Calculated properties

compound, symmetry, theory, bulk modulus [GPa], measured
orthorhombic Li₃Cu₁₃, Amm2, DFT (r2SCAN), 118, -
monoclinic Co(NO₃)₂·2H₂O, P2₁/c, r2SCAN+U+rVV10, 29, -
Pd (palladium), -, DFT (r2SCAN), 184, "bulk modulus 193.1 GPa (fcc, 298 K, derived from single-crystal elastic constants)"
orthorhombic LiPtZn₃, Cmcm, DFT (r2SCAN), 109, -
trigonal YAlTeO₆, P3̄1c, DFT (r2SCAN), 166, -
tetragonal BaNb₇O₉, P4/mmm, DFT (r2SCAN), 216, -
rhombohedral Ru₂FeSi, R3̄m, DFT (r2SCAN), 260, -
monoclinic Ba₂SrWO₆, C2/m, DFT (r2SCAN), 114, -
Ti5Si3C, P63/mcm, DFT (r2SCAN), 161, -
tetragonal SrGeN, P4/nmm, DFT (r2SCAN), 70, -
orthorhombic MgGa₂SnN₄, Pmn2₁, DFT (r2SCAN), 162, -
rhombohedral Li₃Mg₅GeSb₃, R3m, DFT (r2SCAN), 43, -
tetragonal spinel cobalt manganite, -, r2SCAN+U, 155, -
layered lithium niobite, -, r2SCAN+rVV10, 171, -
rhombohedral CoMnO₃, R3̄, DFT (r2SCAN), 204, -
trigonal CdPtTeO₆, P3̄1c, r2SCAN+rVV10, 140, -
ZrSe2S, P21/m, r2SCAN+rVV10, 41, -
tetragonal La₃Al₂O₇, I4/mmm, DFT (r2SCAN), 189, -
β-silicon nitride, -, DFT (r2SCAN), 255, bulk modulus 270 GPa (equation of state)
rhombohedral Cu₃MgFe₂O₈, R3̄m, DFT (r2SCAN), 190, -
trigonal SrCd₂P₂, P3̄m1, DFT (r2SCAN), 59, -
orthorhombic Cs₆Ni₅F₁₆, Cmce, r2SCAN+U, 35, -
orthorhombic Al₂SnO₄, Ama2, r2SCAN+rVV10, 71, -
orthorhombic FeTi₂O₅ (iron dititanate), Cmcm, r2SCAN+U, 185, -
Mg2Ga2Te5, P-3m1, r2SCAN+rVV10, 32, -
cubic perovskite strontium ferrate(IV), -, DFT (r2SCAN), 156, bulk modulus 146 GPa
CrB-type vanadium monoboride, -, DFT (r2SCAN), 288, -
hexagonal LaRh₃PtB, P6/mmm, DFT (r2SCAN), 187, -
rhombohedral YSb₃Te₆, R3m, DFT (r2SCAN), 23, -
monoclinic Ba₃S₄I₂, C2/c, r2SCAN+rVV10, 34, -
chalcopyrite magnesium silicon arsenide, I4̄2d, DFT (r2SCAN), 66, -
trigonal K₃Li₃P₂, P3m1, DFT (r2SCAN), 16, -